| Crystal | Space group | System | Method | Remark | Result | expt. |
|---|---|---|---|---|---|---|
| orthorhombic In2HfO5 | Cmcm | - | DD-RSH-CAM+SOC | - | computed bandgap 5.45 eV | - |
| SrCaTiPtO6 | I-4 | - | SCAN+rVV10 | - | mean atomic volume 11.7 Å3/atom | - |
| orthorhombic Al5Si | Cmmm | - | r2SCAN | - | heat of formation 0.10 eV/atom | - |
| orthorhombic InSbS3 | Cmc21 | +2.4% uniaxial strain along [010], other dimensions held | PBE0 | - | computed bandgap 1.78 eV | - |
| hexagonal Sc3Cu2Zn3 | P-62m | - | HSE06 | - | mean atomic volume 17.7 Å3/atom | - |
| tetragonal BaMg2Cu2 | I4/mmm | - | MACE-MPA-0 (machine-learned potential) | without LO-TO splitting | highest phonon wavenumber at q = 0 (without LO–TO splitting) 221 1/cm | - |
| orthorhombic ScWN3 | Pmc21 | - | PBEsol | - | static dielectric constant 32.5 | - |
| CsTlGeCl5Br | Imm2 | - | PET-MAD-S 1.6 (machine-learned potential) | - | bulk modulus 15 GPa | - |
| Cu4Si2Te5S | Cm | - | PET-OMat-S (machine-learned potential) | - | S-wave velocity of the polycrystalline material 2.094 km/s; Debye characteristic temperature from elastic data 238.7 K | - |
| orthorhombic MgHfZnGa | Pmmm | +0.75% biaxial strain in the (010) plane | MACE-MPA-0 (machine-learned potential) | - | lowest optical phonon frequency at Γ (imaginary shown as negative) 105.4 1/cm | - |
| rhombohedral NbSi3C4 | R3m | - | LAK | - | D(E) averaged from about 0.2 eV below to about 0.2 eV above E_F 0.326 states/eV per atom | - |
| tetragonal Cu2InAlS4 | I-42m | -4.5% uniaxial strain along [001] | PET-OMAD-S (machine-learned potential) | - | mean atomic volume 19.1 Å3/atom | - |
| monoclinic Sr2Pt2Si3Ge3 | C2 | - | SG4 | - | mean atomic volume 19.1 Å3/atom | - |
| Ba2MgAl2As4 | C2/m | - | r2SCAN+D3(BJ)-ATM | - | heat of formation -1.01 eV/atom | - |
| Ba2In2O5 | C2/m | - | Hartree-Fock | - | computed bandgap 10.97 eV | Ba2In2O5 (Ima2): optical gap 2.94 eV (at an unstated temperature, by diffuse reflectance spectroscopy, on a polycrystal) |
| La2Zr3Zn2 | R3m | - | PET-MAD-S 1.6 (machine-learned potential) | - | heat of formation -0.10 eV/atom | - |
| orthorhombic Hf3PbC | Cmcm | - | PBEsol | - | D(E) averaged from about 0.2 eV below to about 0.2 eV above E_F 0.437 states/eV per atom; Hill shear modulus 70.42 GPa; VRH Young's modulus 179.2 GPa; Poisson's ratio from the Hill-averaged bulk and shear moduli 0.272; polycrystalline P-wave velocity 4.060 km/s; S-wave velocity of the polycrystalline material 2.272 km/s | - |
| rhombohedral LaZnAuAg | R3m | - | PBEsol | - | bulk modulus 78 GPa | - |
| cubic LiZrPdAl | F-43m | - | mTASK | doubtful | hole eff. mass (directional harmonic avg.) 0.709 mₑ | - |
| MgCd2Te3 | Pm | - | mBEEF | - | E_mix (ref. MgTe and CdTe, both R3m) 0.894 meV per atom | - |
| cubic Pb | Fm-3m | - | PET-OMAD-S (machine-learned potential) | - | bulk modulus 39 GPa | bulk modulus 43 GPa (fcc) |
| cubic Ca3AlO | Pm-3m | -0.5% uniaxial strain along [110] | HSE06 | doubtful: the k-mesh, or the interpolation on it, may be too coarse | E(ε) − E(0) 0.193 meV per atom; uniaxial normal stress (compression negative) -0.548 GPa | - |
| hexagonal BaPtSe | P63/mmc | - | PBEsol | - | mean atomic volume 24.9 Å3/atom | - |
| RhCu5 | Cmmm | +1.8% shear strain between [100] and [001] | PBEsol | - | computed bandgap 0.00 eV | - |
| tetragonal WCu2Al | P4mm | - | LDA (VWN) | - | D(E) averaged from about 0.2 eV below to about 0.2 eV above E_F 0.373 states/eV per atom; mean Fermi velocity ⟨v_F⟩ 5.323 10⁵ m/s | - |
| tetragonal PtAu2Zn | P4/mmm | - | r2SCAN | - | mean atomic volume 15.9 Å3/atom | - |
| rhombohedral Pd3Cu2AuIn6 | R-3 | - | HSE06 | - | D(E) averaged from about 0.4 eV below to about 0.4 eV above E_F 0.363 states/eV per atom; highest Gamma-point phonon wavenumber of the calculated cell 206.4 1/cm; E_mix (ref. PdAuIn2 and PdCuIn2, both P-3m1) 6.334 meV per atom | - |
| MnCo5 | P-62m | - | HSE06 | doubtful: it relaxed to a cell whose proportions differ from the given one's by over 8% | computed bandgap 0.00 eV | - |
| monoclinic Ba2RuCdO6 | C2/m | - | r2SCAN | - | D(E) averaged from about 0.4 eV below to about 0.4 eV above E_F 0.356 states/eV per atom; DOS spin polarization near E_F 98.53 %; highest Gamma-point phonon wavenumber of the calculated cell 743.4 1/cm; max. atomic spin moment m_s 1.204 μ_B | - |
| anticotunnite Li2O | - | -1% uniaxial strain along [010] | rigid-ion Morse (force field) | - | mean atomic volume 7.7 Å3/atom | unstrained Li2O (Fm-3m): volume 8.18 Å³/atom (diffraction) |
| Sc2Au2CuAg | I4/mmm | - | HSE06 | - | computed bandgap 0.00 eV | - |
| Ba2Li | I4/mcm | - | HSE06 | without LO-TO splitting | highest phonon wavenumber at q = 0 (without LO–TO splitting) 206 1/cm | - |